Computed values

At the DFT (LDA) level, a hafnium-for-niobium substitution (site 1 of 2) in orthorhombic TaNb2BiO10 (space group Amm2, no. 38) (1 out of 4) shows a M_tot per cell of 0.999 Bohr magnetons and a maximum local spin moment of 0.196 Bohr magnetons. At the DFT-PBE level, tetragonal MgCdSe2 (space group I-42d, no. 122) shows a calculated direct band gap of 1.570 eV. At the PBE+D3 level, the (0001) surface of GaP (space group R-3m) (19.3 Å film) shows an E_vac − E_F of 4.57 eV. Measurements on GaP (F-43m) find a work function of 4.7 eV. At the DFT-PBE level, the (0 0 1) surface plane of monoclinic Fe2Pt3Ni (space group P2/m, no. 10) (6.6 Å thick film) shows a mean nearest-neighbour distance of 2.630 Å, a separation of the film's two opposite outermost atomic planes of 4.352 Å and a shortest interatomic distance of 2.621 Å. At the WC level, neutral antisite germanium on the silicon sublattice (site 1 of 2) in monoclinic Sn2Si3Ge5 (space group Cm, no. 8) (30-atom cell, chemical potentials of the pure elements) (remark: doubtful: it includes the strain energy of another functional's geometry) shows a formation energy E_f of -0.03 eV. According to DFT (LDA), the (1 1 1) surface plane of cubic Ag2O (space group Pn-3m, no. 224) (11.1 Å thick film) has an E_vac − E_CBM of 5.27 eV. At the DFT-PBE level, a lithium-for-nickel substitution in trigonal Co2NiSi6 (space group P-3m1, no. 164) (1 out of 4) (remark: doubtful: it includes the strain energy of another functional's geometry) shows a substitution energy E_sub of 2.61 eV. According to PET-MAD-S 1.6 (machine-learned potential), a neutral Mo interstitial in WMoTe4 (space group P-6m2) (24-atom cell, from the pure elements) (remark: doubtful: it includes the strain energy of another functional's geometry) has a formation energy E_f of 2.57 eV. At the DFT-PBE level, the (001) surface of epsilon-FeSi (space group P213) (6.7 Å film) (remark: doubtful) shows an E_vac − E_F of 4.58 eV. At the SevenNet-0 (machine-learned potential) level, rock salt MgSe (space group Fm-3m, no. 225) shows a compression modulus of 68 GPa. In experiments on it, the bulk modulus is 62.8 GPa (powder, energy-dispersive X-ray diffraction under pressure). According to DFT-PBE, B1 InN has a cell volume per atom of 13.0 Å^3/atom. In experiments on InN (P63mc), the volume is 15.39 Å³/atom (diffraction). At the PBE+D3(BJ) level, an iron-for-molybdenum substitution in hexagonal MoSe2 (space group P6_3/mmc, no. 194) (1-in-8 doping, with -3% equibiaxial strain parallel to (0001)) shows a length of lattice vector a of 3.180 Å, a cell parameter along the c axis of 12.84 Å, a ⟨d⟩ from the doped site to its 6 NNs of 2.445 Å and a relative change in mean atomic volume of -0.297 %. At the PW91 level, the (1 1 0) surface plane of orthorhombic Nb2RhGa (space group Pmmm, no. 47) (6.9 Å thick film) (remark: doubtful: it includes the strain energy of another functional's geometry) shows a specific surface energy of 1.65 J/m2. At the DFT-PBE level, a neutral nitrogen monovacancy (next to 4 Al and 2 Sc) in cubic ScAl3N4 (space group Pm-3m, no. 221) (32 atoms per supercell) (remark: doubtful) shows a M_tot per cell of 0.462 Bohr magnetons and a maximum local spin moment of 0.037 Bohr magnetons. According to DFT (LDA), a freestanding sheet of orthorhombic BN (space group Fmm2, no. 42) (layer count 1) has a hole effective mass m_h* harmonically averaged over directions of 0.626 m_0. At the DFT-HSE06 level, a freestanding sheet of rhombohedral GeBi2Te4 (space group R3m, no. 160) (layer count 1) shows a calculated band gap of 0.55 eV. Experimentally, bulk GeBi2Te4 (R-3m) has a band gap of 0.18 eV. According to DFT-PBEsol, the (1 1 0) surface plane of L10 FePd (5.7 Å thick film) has a specific surface energy of 2.18 J/m2. At the DFT-PBEsol level, the (1 1 0) surface plane of cubic LiMgPtSn (space group F-43m, no. 216) (9.1 Å thick film) shows a specific surface energy of 0.97 J/m2. According to PET-OMat-S (machine-learned potential), the (1 1 0) surface plane of tetragonal InAl4 (space group I4/mmm, no. 139) (4.2 Å thick film) has a specific surface energy of 0.71 J/m2. At the PET-OMat-S (machine-learned potential) level, a neutral cadmium self-interstitial in wurtzite CdS (space group P6_3mc, no. 186) (in the sulfur-rich limit, using a cell of 36 atoms) shows a formation energy E_f of 3.40 eV. According to DFT-PBEsol, rhombohedral LaAuO2 (space group R-3m, no. 166) (remark: doubtful: it includes the strain energy of another functional's geometry) has an enthalpy of formation of -2.15 eV per atom. According to DFT-PBE, rhombohedral Ga4AsSb3 (space group R3m, no. 160) has an electronic density of states near the Fermi level (within about 0.4 eV) of 0.054 states/eV per atom. At the DFT-PBEsol level, rhombohedral MnZrO3 (space group R-3, no. 148) shows a calculated largest E_g near the Fermi energy of 1.918 eV and a calculated E_LUMO − E_HOMO of 1.918 eV. According to PBE+D3, monoclinic In8P6AsSb (space group Cm, no. 8) has a calculated band gap of 0.00 eV.